Formula & Symmetry & Case & measured & Theory & Remark & Result \\
\hline
Nb$_6$Mo$_5$Ge & Immm & (001) surface plane, 20.3 Å film & - & HSE03 & - & mean density of states in a window of roughly ±0.2 eV centred on E$_F$ 0.587 states/eV per atom \\
Zr3GaSe & Cmcm & - & - & PBEsol & - & mean density of states in a window of roughly ±0.4 eV centred on E$_F$ 0.709 states/eV per atom; Voigt–Reuss–Hill shear modulus 33.76 GPa; Young's modulus (Voigt–Reuss–Hill average) 92.46 GPa; ω$_{max}$(Γ) of the simulation cell 350.1 cm^-1; Voigt-Reuss-Hill Poisson ratio ν$_{VRH}$ 0.369; longitudinal sound speed in the polycrystalline material 4.884 km s⁻¹ \\
MgY$_2$N & P6$_3$/mmc & - & - & r2SCAN+D3(BJ) & - & mean density of states in a window of roughly ±0.4 eV centred on E$_F$ 0.820 states/eV per atom \\
HfZrCl8 & P2 & - & - & PET-OMat-S+D3(BJ) (machine-learned potential) & - & Voigt–Reuss–Hill shear modulus 6.03 GPa; Young's modulus (Voigt–Reuss–Hill average) 15.37 GPa; ω$_{max}$(Γ) of the simulation cell 392.3 cm^-1; enthalpy of mixing ΔH$_{mix}$ from the P2/c end members ZrCl$_4$ and HfCl$_4$ -0.387 meV/atom; Voigt-Reuss-Hill Poisson ratio ν$_{VRH}$ 0.274 \\
Al$_7$RhNi$_6$Ag$_2$ & I-42m & - & - & PBEsol & - & ΔE$_f$ -0.4 eV per atom \\
Ti$_4$Ir$_2$Co & R-3m & (10-11) surface plane, 10.9 Å film & - & MACE-MPA-0 (machine-learned potential) & - & surface formation energy 2.1 J m-2 \\
CaTlTeI & R3m & sheet, 1 layer & - & SCAN+rVV10 & - & cleavage energy 0.3 J m-2 \\
Ba$_2$YInSe$_5$ & P2$_1$ & As-for-Se substitution (next to 1 Y), 1 in 20 & - & r2SCAN & doubtful: the cells may differ in a second way, such as a distortion that only some of them made, so their differences needn't come from the stated change & average distance from the dopant atom to the nearest neighboring atom 2.716 Å \\
Ca$_2$PtP & Amm2 & (010) surface plane, 8.6 Å film & - & PBEsol & - & work function Φ 2.9 eV \\
Sr$_2$CaIr & Pnma & (010) surface plane, 4.8 Å film & - & PET-OMat-S (machine-learned potential) & - & surface formation energy 0.4 J m-2 \\
chalcopyrite ZnGeP$_2$ & - & Ag-for-Ge substitution, 1 in 8 & undoped ZnGeP2 (I-42d): band gap 2.0 eV (single crystal, absorption edge and electroreflectance) & LDA & - & computed widest band gap in the vicinity of the Fermi level 0.557 eV; computed occupied-unoccupied gap 0.000 eV \\
Pd4S & P-421c & - & formation enthalpy -67 kJ/mol, or -0.139 eV/atom (298 K) & r2SCAN & - & ΔE$_f$ -0.2 eV per atom \\